Calculated properties

Nd2Cd3Zn3Ge3 (space group P-62m)
functional: r²SCAN
V/N: 20.5 Å³/atom

spinel cadmium thioaluminate (space group Fd-3m)
functional: r²SCAN
V/N: 19.5 Å³/atom
expt.: CdAl2S4 (I-4): volume = 22.82 Å³/atom (diffraction)

MgAl<sub>2</sub> (space group Fd-3m)
functional: r²SCAN
V/N: 18.4 Å³/atom

Sb2Se3 (space group C2/m), no spin
functional: r2SCAN+rVV10
V/N: 27.8 Å³/atom
expt.: Sb2Se3 (Pnma): volume = 27.09 Å³/atom (diffraction)

Mo2Be2C3 (space group R-3m)
functional: r²SCAN
V/N: 8.8 Å³/atom

Ca2Cu3Zn8Al6 (space group R-3m)
functional: GGA-PBEsol
V/N: 15.6 Å³/atom

K6AlO3 (space group C2/m)
functional: r²SCAN
V/N: 41.4 Å³/atom

LiAlSi<sub>7</sub>As<sub>2</sub> (space group C2/m)
functional: r²SCAN
V/N: 20.9 Å³/atom

Hg<sub>3</sub>MoO<sub>6</sub> (space group Ia-3)
functional: r2SCAN+U
V/N: 15.7 Å³/atom

Pb2Y3SbTe8 (space group C2/m)
functional: r2SCAN+rVV10
V/N: 35.5 Å³/atom

ThMgSbN (space group P4/nmm)
functional: r²SCAN
V/N: 22.5 Å³/atom

NiMn<sub>2</sub>F<sub>6</sub> (space group R3)
functional: r2SCAN+U
V/N: 13.4 Å³/atom

ordered Si<sub>3</sub>Sb<sub>1.5</sub>As<sub>0.5</sub> (space group Pm)
functional: HSE06+D3
V/N: 23.6 Å³/atom

LuYPt<sub>6</sub> (space group Fm-3m)
functional: r²SCAN
V/N: 16.9 Å³/atom

Gd2W2O9 (space group P21/c)
functional: r²SCAN
V/N: 12.4 Å³/atom

Tl<sub>2</sub>In<sub>10</sub>Sn<sub>3</sub>Te<sub>19</sub> (space group C2)
functional: r2SCAN+rVV10
V/N: 35.9 Å³/atom

BaBS<sub>3</sub> (space group P1)
functional: r2SCAN+rVV10
V/N: 25.0 Å³/atom

Li2BeSe2 (space group Ibam)
functional: r2SCAN+rVV10
V/N: 16.9 Å³/atom

Cs<sub>4</sub>Dy<sub>3</sub>BiSe<sub>2</sub>S<sub>6</sub> (space group R-3m)
functional: r²SCAN
V/N: 30.4 Å³/atom

RbTlSnTeS2 (space group Pnma)
functional: optB86b-vdW
V/N: 33.0 Å³/atom

Ni<sub>5</sub>BeGeSi (space group Amm2)
functional: r²SCAN
V/N: 10.5 Å³/atom

columbite manganese niobate
functional: r2SCAN+U
V/N: 11.8 Å³/atom
expt.: volume = 11.73 Å³/atom (diffraction)

Bi<sub>3</sub>Ni<sub>2</sub>TaO<sub>9</sub> (space group P2<sub>1</sub>/c)
functional: r2SCAN+U
V/N: 12.4 Å³/atom

MgTiMoO<sub>6</sub> (space group P3)
functional: r2SCANh
V/N: 10.9 Å³/atom